DFT results

According to DFT-PBEsol, boron oxide-I has a computed smallest direct gap of 6.587 eV. According to HSE06@PBE, CaO2 (calcium peroxide) in I4/mmm, no. 139 has a computed smallest direct gap of 5.278 eV. According to HSE06@PBE, SnSiSe2F2 in Pmn21 has a computed smallest direct gap of 2.151 eV. At the DFT-HSE06 level, Mg1 Na1 Sb1 in P4/nmm, no. 129 shows a computed smallest direct gap of 1.796 eV. According to PBE0, h-MgO in P63/mmc has a computed smallest direct gap of 5.733 eV. Experimentally, MgO (cubic, Fm-3m) has a band gap of 7.5 eV. According to DFT-HSE06, fluorite MgF2 in Fm-3m has a computed smallest direct gap of 9.035 eV. Experiment gives MgF2 (P42/mnm) a band gap of 12.4 eV (reflectance). At the DFT (LDA) level, Mo1 S7 Se1 W3 in P3m1, no. 156 shows a computed smallest direct gap of 1.420 eV. At the HSE06@PBE level, In6GaAlN8 in P3m1 (-3% uniaxial strain along [0001]) shows a computed smallest direct gap of 1.403 eV. According to TPSS, ordered Hf0.5Zr0.5O2 in I41/a, no. 88 (+1% biaxial strain parallel to (001)) has a computed smallest direct gap of 4.339 eV. At the HSE06@PBE level, high quartz (silica) (ε_[1-100] = +2.4%, uniaxial) shows a computed smallest direct gap of 7.578 eV. In experiments on unstrained SiO2 (P42/mnm), the optical gap is 8.75 eV (single crystal, 290 K, optical absorption threshold). At the HSE06@PBE level, a 2D sheet of Mo1 S1 Se1 (uniaxially strained in-plane by -0.8%, normal to a shortest lattice vector) shows a computed smallest direct gap of 2.315 eV. According to r²SCAN0, BaCaTi2O6 in R3m (on the lattice of BaSrTi2O6) has a computed smallest direct gap of 4.850 eV.